Computed values

FeGa2Te4 in P-42m (-3.6% uniaxial deformation along [001]) was studied in HISS (remark: not the ground state), where its atomic volume equals 30.3 Å^3/atom.

Mg2ZnSe2Te in I-4m2 was studied in GGA-PBEsol, where its atomic volume equals 27.0 Å^3/atom.

ordered Sc2P0.5As0.5Bi in P2/m was studied in rVV10, where its atomic volume equals 23.7 Å^3/atom.

Tl2PbICl3 in Cm was studied in r²SCAN (remark: doubtful: it relaxed to a cell whose proportions differ from the given one's by over 8%), where its atomic volume equals 38.0 Å^3/atom.

ordered CdSe0.75Te0.25 in Cm was studied in MACE-MPA-0 (machine-learned potential), where its atomic volume equals 31.9 Å^3/atom.

CsLiTeCl6 in P312 (under 6 GPa pressure) was studied in GGA-PBEsol, where its atomic volume equals 24.8 Å^3/atom.

InGa4AlSb6 in P3m1 (-1.5% uniaxial strain along [11-20]) was studied in HSE06, where its atomic volume equals 29.8 Å^3/atom.

Within PET-MAD-S 1.6 (machine-learned potential), Mg2CuSn in F-43m is found to have an atomic volume of 18.9 Å^3/atom.

LiAgCdSiSe3Te in P1 was studied in HSE06, where its atomic volume equals 26.3 Å^3/atom.

IrPt4 in I4/m (-2% uniaxial strain along [110]) was studied in r²SCAN, where its atomic volume equals 15.0 Å^3/atom.

Experimentally, unstrained AlN (P63mc) has a volume of 10.43 Å³/atom (diffraction). Within MEAM (force field), aluminum nitride (AlN) in P42/mnm (+2% (110) biaxial strain) (remark: doubtful: it relaxed to a cell whose proportions differ from the given one's by over 8%) is found to have an atomic volume of 11.0 Å^3/atom.

Within PET-MAD-S 1.6 (machine-learned potential), Mo2Ge in I4/mcm is found to have an atomic volume of 15.2 Å^3/atom.

Y2Ag2TeSe3 in Cm was studied in GGA-PBEsol, where its atomic volume equals 24.6 Å^3/atom.

Within HSE06, ordered Ba0.5Sr0.5Te in R-3m is found to have an atomic volume of 40.5 Å^3/atom.

Mg2YPd3 in P4/mmm was studied in OFR2, where its atomic volume equals 17.4 Å^3/atom.

Within rMS-RPBEl, PbGeTe4 in I422 is found to have an atomic volume of 30.7 Å^3/atom.

RbLi2InBr5Cl in P1 was studied in PET-OMAD-S (machine-learned potential), where its atomic volume equals 31.1 Å^3/atom.

rubidium hydrosulfide (RbHS) in Cmcm (3 GPa, Ama2 starting geometry) was studied in LDA, where its atomic volume equals 19.6 Å^3/atom.

Within GGA-PBEsol, In2GaAsSb2 in Imm2 is found to have an atomic volume of 30.3 Å^3/atom.

Within MACE-MPA-0+D3(BJ) (machine-learned potential), CaZn3O4 in P-4m2 is found to have an atomic volume of 13.4 Å^3/atom.

ordered Al0.5Ga0.5SbO4 in P2 (-1% (001) biaxial strain) was studied in GGA-PBEsol, where its atomic volume equals 10.2 Å^3/atom.

Within r²SCAN, Ca2ZnO3 in Immm is found to have an atomic volume of 12.8 Å^3/atom.

ordered Mg0.2Hg0.8Te in I-4m2 was studied in PET-MAD-S 1.6 (machine-learned potential), where its atomic volume equals 35.2 Å^3/atom.

Al4TeSeS2Br4 in P1 was studied in MACE-MPA-0+D3(BJ) (machine-learned potential), where its atomic volume equals 29.0 Å^3/atom.